Calculated properties

## Li5HfNAs2 (#123)
DFT (r2SCAN) results
theoretical density: 4.662 g cm⁻³
mean nearest-neighbour (NN) spacing: 2.240 Å
lattice constant a: 5.620 Å
unit-cell parameter c: 4.251 Å
avg. NN distance at the Hf site (2 neighbors): 2.126 Å

## Au3Cu5O4 (#5)
DFT (r2SCAN) results
theoretical density: 9.230 g cm⁻³
mean nearest-neighbour (NN) spacing: 1.897 Å
lattice constant a: 6.126 Å
unit cell dimension b: 6.312 Å
unit-cell parameter c: 9.055 Å
cell angle beta (conventional cell): 91.84 °

## PrN (Fm-3m), +0.5% biaxial strain in the (001) plane
DFT-PBEsol results
theoretical density: 8.299 g cm⁻³
mean nearest-neighbour (NN) spacing: 2.480 Å
shortest Pr–X distance (X in the first shell): 2.480 Å
longest Pr bond length in the first coordination shell: 2.500 Å
out-of-plane strain normal to (001): -0.323 %
expt.: unstrained PrN (NaCl type, Fm-3m): density 7.467 g/cm³

## cubic CsPbF3 (Pm-3m)
DFT-PBEsol results
theoretical density: 5.951 g cm⁻³
mean nearest-neighbour (NN) spacing: 2.601 Å
lattice constant a: 4.803 Å
avg. NN distance at the Pb site (6 neighbors): 2.402 Å
expt.: density 6 g/cm³, a = 4.775 Å (diffraction)

## MgZnO2 (P3m1)
DFT-PBE results
theoretical density: 4.122 g cm⁻³
mean nearest-neighbour (NN) spacing: 1.995 Å
lattice constant a: 3.298 Å
unit-cell parameter c: 5.203 Å
avg. NN distance at the Mg site (4 neighbors): 1.990 Å

## SnMgO2 (#99)
rVV10 results
theoretical density: 4.012 g cm⁻³
mean nearest-neighbour (NN) spacing: 2.071 Å
lattice constant a: 3.900 Å
unit-cell parameter c: 4.763 Å
avg. NN distance at the Mg site (4 neighbors): 2.013 Å

## TiNbMoAl (#216)
DFT-PBE results
theoretical density: 6.647 g cm⁻³
mean nearest-neighbour (NN) spacing: 2.776 Å
lattice constant a: 6.411 Å
avg. NN distance at the Nb site (8 neighbors): 2.776 Å
expt.: TiNbMoAl (bcc, Im-3m): density 6.5 g/cm³

## BaSr2Hf3O9 (#123)
DFT-PBEsol results
theoretical density: 7.895 g cm⁻³
mean nearest-neighbour (NN) spacing: 2.219 Å
lattice constant a: 4.113 Å
unit-cell parameter c: 12.34 Å
avg. NN distance at the Hf site (6 neighbors): 2.056 Å